[hybrid DFT (HSE06)] orthorhombic BaBr2 (Pnma): lattice constant a = 8.326 Å, lattice constant b = 5.037 Å, lattice constant c = 9.995 Å; vs measured: a = 8.276, b = 4.956, c = 9.919 Å (quoted from Brackett et al., on the paper's own axes)
[revPBE+D3] SnZnLi2Se4 (Pc, No. 7): lattice constant a = 6.635 Å, lattice constant b = 6.961 Å, lattice constant c = 10.509 Å, cell angle β = 129.04 degrees; vs measured: a = 6.685, b = 7.03 Å (single crystal, 296 K, single-crystal X-ray diffraction, on the paper's own axes)
[PBE0] ScSI (Pmmn, No. 59): lattice constant a = 3.914 Å, lattice constant b = 5.075 Å, lattice constant c = 9.949 Å
[DFT-PBEsol] niobium(V) iodide (P-1, No. 2): lattice constant a = 7.000 Å, lattice constant b = 7.522 Å, lattice constant c = 10.194 Å, cell angle α = 108.93 degrees, cell angle β = 90.98 degrees, cell angle γ = 116.36 degrees; vs measured: a = 7.591, b = 10.322, c = 6.977 Å (X-ray diffraction, on the paper's own axes)
[r²SCAN-L] cobalt triphosphide (Im-3, No. 204): lattice constant a = 7.729 Å; vs measured: a = 7.702 Å (skutterudite, 298 K)
[RPBE] siderite (ferrous carbonate): lattice constant a = 4.779 Å, lattice constant c = 15.931 Å; vs measured: a = 4.72, c = 15.46 Å (siderite, about 95% FeCO3)
[DFT-PBEsol] tetragonal CsAuI3 perovskite (I4/mmm): lattice constant a = 8.148 Å, lattice constant c = 11.921 Å; vs measured: a = 8.284, c = 12.092 Å (tetragonal distorted perovskite, powder X-ray diffraction)
[HSE06+D3] K3NaSn3Se8 (P4/nbm): lattice constant a = 7.937 Å, lattice constant c = 13.524 Å
[DFT-PBEsol] Mo4GaS8 (F-43m, No. 216): lattice constant a = 9.668 Å; vs measured: a = 9.73 Å (single crystal, X-ray diffraction)
[MS2] Bi2MnTe4 (R-3m): lattice constant a = 4.286 Å, lattice constant c = 41.219 Å; vs measured: a = 4.328, c = 40.912 Å (single crystal, single-crystal X-ray diffraction)
[vdW-DF2] Ag7AsS6 (P213): lattice constant a = 11.050 Å; vs measured: a = 10.475 Å (diffraction)
[DFT-PBEsol] AlLa (Cmcm, No. 63): lattice constant a = 9.365 Å, lattice constant b = 7.683 Å, lattice constant c = 5.658 Å
[HSEsol] Ni3Sn-type LaAl3 (P63/mmc): lattice constant a = 6.570 Å, lattice constant c = 4.662 Å; vs measured: a = 6.662, c = 4.609 Å (powder, X-ray diffraction)
[r²SCAN+D4] EuSe2 (I4/mcm): lattice constant a = 6.353 Å, lattice constant c = 7.654 Å; vs measured: a = 6.396, c = 7.859 Å (tetragonal, single crystal, 273 K, single-crystal X-ray diffraction)
[BLYP] CdI2-type VCl2 (P-3m1) (remark: it relaxed far from the starting structure): lattice constant a = 3.665 Å, lattice constant c = 11.389 Å; vs measured: a = 3.601, c = 5.835 Å (CdI2 type)
[r²SCANh] Re2C (P63/mmc): lattice constant a = 2.840 Å, lattice constant c = 9.805 Å; vs measured: a = 2.842, c = 9.858 Å (powder XRD)
[r²SCAN+rVV10] orthorhombic palladium disulfide (Pbca, No. 61): lattice constant a = 5.479 Å, lattice constant b = 5.562 Å, lattice constant c = 7.512 Å; vs measured: a = 5.46, b = 5.541, c = 7.531 Å (powder, on the paper's own axes)
[vdW-DF2] ZnGdCsTe3 (Cmcm, No. 63): lattice constant a = 4.622 Å, lattice constant b = 17.194 Å, lattice constant c = 12.179 Å; vs measured: a = 4.416, b = 16.715, c = 11.699 Å (153 K, diffraction, on the paper's own axes)
[DFT (r2SCAN)] sigma-Ta2Al (P42/mnm): lattice constant a = 9.905 Å, lattice constant c = 5.196 Å; vs measured: a = 9.828, c = 5.232 Å (Nb2Al type)
[DFT-PBE] weissbergite (TlSbS2) (P-1): lattice constant a = 6.345 Å, lattice constant b = 6.995 Å, lattice constant c = 11.969 Å, cell angle α = 104.76 degrees, cell angle β = 96.66 degrees, cell angle γ = 109.46 degrees; vs measured: a = 6.123, b = 6.293, c = 11.838 Å (on the paper's own axes)
[DFT (r2SCAN)] SnBa2CsS4Cl (P21/c, No. 14): lattice constant a = 10.039 Å, lattice constant b = 8.904 Å, lattice constant c = 12.676 Å, cell angle β = 90.87 degrees
[DFT-PBE] skutterudite cobalt triarsenide: lattice constant a = 8.270 Å; vs measured: a = 8.189 Å (skutterudite, X-ray diffraction)
[hybrid DFT (HSE06)] iron(II) metasilicate (Pbca, No. 61): lattice constant a = 5.296 Å, lattice constant b = 18.443 Å, lattice constant c = 9.152 Å; vs measured: a = 5.239, b = 18.417, c = 9.073 Å (diffraction, on the paper's own axes)
[DFT-PBEsol] cubic Laves phase Mo2Hf: lattice constant a = 7.491 Å; vs measured: a = 7.56 Å (C15 Cu2Mg type)
[revPBE] rock-salt rubidium iodide: lattice constant a = 7.712 Å; vs measured: a = 7.34 Å (298 K)
[revPBE+D3] neodymium dititanate (P21, No. 4): lattice constant a = 7.671 Å, lattice constant b = 5.490 Å, lattice constant c = 13.115 Å, cell angle β = 98.51 degrees; vs measured: a = 7.67, b = 5.46, c = 12.99 Å (on the paper's own axes)
[B3LYP] olivine-type ZnTm2S4: lattice constant a = 13.501 Å, lattice constant b = 7.849 Å, lattice constant c = 6.347 Å; vs measured: a = 13.308, b = 7.769, c = 6.285 Å (diffraction, on the paper's own axes)
[revTPSS] orthorhombic samarium orthochromite: lattice constant a = 5.531 Å, lattice constant b = 7.639 Å, lattice constant c = 5.337 Å; vs measured: a = 3.86 Å (perovskite, pseudocubic cell, on the paper's own axes)
[DFT (r2SCAN)] D03 trimanganese silicide: lattice constant a = 5.645 Å; vs measured: a = 5.726 Å (DO3, powder, X-ray diffraction)
[DFT (LDA)] Cu3Ba4Ge20 (Pm-3n, No. 223): lattice constant a = 10.507 Å; vs measured: a = 10.676 Å (diffraction)
[DFT-PBE] caustic potash (P21/c, No. 14): lattice constant a = 5.774 Å, lattice constant b = 3.997 Å, lattice constant c = 8.022 Å, cell angle β = 110.95 degrees; vs measured: a = 5.947 Å (77 K, neutron powder diffraction, on the paper's own axes)
[r²SCAN+D3] ilmenite ferrous titanate: lattice constant a = 5.072 Å, lattice constant c = 13.704 Å; vs measured: a = 5.08, c = 14.03 Å (ilmenite)